Mo3S8W (Pmm2, No. 25), +2.4% isotropic strain within the (001) plane by PBE+D3(BJ) (remark: doubtful) => CBM effective mass 0.77 m0
CNNbTa (P4/mmm, No. 123), +2.4% isotropic strain within the (100) plane by WC => N(E) within ~0.2 eV of EF 0.407 states/eV per atom, mean Fermi speed 8.218 10⁵ m/s
silicon dioxide (Fddd, No. 70) by PBEsol => volume per atom 13.8 Å3/atom [measured: SiO2 (P3221): volume = 12.56 Å³/atom (diffraction)]
PbSeSnTe (P4/nmm, No. 129) by rev-vdW-DF2 => calculated energy gap 0.00 eV
GeN4Si2 (Imma, No. 74), -0.8% isotropic strain within the (001) plane by SevenNet-0 (machine-learned potential) (remark: without LO-TO splitting) => highest-frequency Γ mode without LO–TO splitting 910 cm^-1
Cu2AuIn (F-43m), at 16 GPa by SevenNet-l3i5 (machine-learned potential) (remark: without LO-TO splitting) => highest-frequency Γ mode without LO–TO splitting 176 cm^-1
Al6SSe5, freestanding sheet, +1% equibiaxial in-plane strain by LAK => CBM depth below vacuum 3.57 eV
CoFe2Ni3Pd2 (C2/m, No. 12), -0.8% isotropic strain within the (010) plane by SevenNet-0 (machine-learned potential) => volume per atom 12.0 Å3/atom